[DD-r2SCANH with spin-orbit coupling] tetragonal LiTlSe (space group P4/nmm): smallest vertical gap relative to the band gap Eg, both from DD-r2SCANH = 0.12 eV
[DFT-r2SCAN] tetragonal Ag3GeTe4 (space group I-42m): ρ = 6.04 g/cm3, decomposition energy (negative if stable) = 3 meV atom⁻¹, E_coh = 2.78 eV atom⁻¹, D(EF) = 0.63 per eV per atom
[TASK] triclinic Na2Li4Br3Cl3 (space group P1): computed band-gap energy = 8.14 eV
[DFT-HSE06] tetragonal ordered In0.5Ga0.5S (space group I4/mcm): computed min. direct gap = 0.48 eV
[rev-vdW-DF2] orthorhombic RbNaZn2P2 (space group Pmma): ρ = 3.53 g/cm3, decomposition energy (negative if stable) = 39 meV atom⁻¹
[DFT-r2SCAN] tetragonal CaW2O6 (space group P4/mmm): E_form = -2.55 eV atom⁻¹
[DFT-r2SCAN] KSbP2S6 (space group Pc): ρ = 2.68 g/cm3, decomposition energy (negative if stable) = 11 meV atom⁻¹, E_coh = 3.36 eV atom⁻¹
[DFT-r2SCAN] hexagonal CaMoB4 (space group P6/mmm): ρ = 4.95 g/cm3, decomposition energy (negative if stable) = 75 meV atom⁻¹, E_coh = 5.80 eV atom⁻¹, D(EF) = 0.19 per eV per atom
[r2SCAN+rVV10] hexagonal SrBe3O4 (space group P-62c): total magnetic moment per atom = 0.00 Bohr magnetons per atom
[PBEsol+U+V (U and V by linear response)] NiSnS2Br2 (space group R-3m), element: Ni: highest PBEsol+U+V on-site magnetic moment = 1.61 Bohr magnetons
[a calculation of effective masses (r2SCAN on HSE06+D3's structure, without spin-orbit coupling)] rhombohedral Sn2P2Se6 (space group R-3): lowest hole effective mass in any crystal direction = 0.41 m₀, mh* along the heaviest direction = 0.90 m₀, energy separation to the next band at the valence band maximum = 0.67 eV, smallest vertical gap to the next band up among states near the conduction band edge = 0.98 eV, closest approach in energy of the top valence band to the next lower band around the VBM = 0.42 eV, splitting between the spin-up and spin-down conduction band minima = 0.00 eV
[PBEsol, fully quasi-harmonic] cristobalite-like BPO4: average linear CTE at 300 K from full quasi-harmonic PBEsol calculations = 6.6 10⁻⁶/K; vs lab value: linear thermal expansion coefficient = 9.4 10⁻⁶/K (powder, 298 to 1173 K, high-temperature X-ray diffraction)